{"compound": "NbNi2Fe", "space_group": "P4/mmm", "method": "MS1", "net spin moment [μB per atom]": 0.53}
{"compound": "RuCo3GeSi3", "space_group": "R3", "system": "-1% biaxial strain in the (0001) plane", "method": "AM05", "remark": "doubtful: the smearing may have much effect on the result", "net spin moment [μB per atom]": 0.00}
{"compound": "orthorhombic Co6FeMn5", "space_group": "No. 65", "method": "DFT-r2SCAN", "net spin moment [μB per atom]": 2.11}
{"compound": "hexagonal NpF3", "space_group": "No. 176", "method": "WC", "net spin moment [μB per atom]": 1.00}
{"compound": "tetragonal UAsSe", "space_group": "No. 139", "method": "DFT-PBEsol", "net spin moment [μB per atom]": 0.70, "lab value": "UAsSe (P4/nmm): saturation moment per atom 0.43 μB (4.2 K, spontaneous moment from easy-axis magnetisation)"}
{"compound": "rhombohedral CoIr2Zr4", "space_group": "No. 166", "system": "(0001) biaxial strain, ε = -1%", "method": "DFT-PBEsol", "net spin moment [μB per atom]": 0.13}
{"compound": "Mn3Si", "space_group": "Pm-3m", "system": "on the lattice of Mn3Ge", "method": "DFT-r2SCAN", "net spin moment [μB per atom]": 2.34}
{"compound": "monoclinic FeCaSrN2", "space_group": "No. 12", "system": "uniaxially strained by -0.75% along [100]", "method": "AK13", "net spin moment [μB per atom]": 0.00}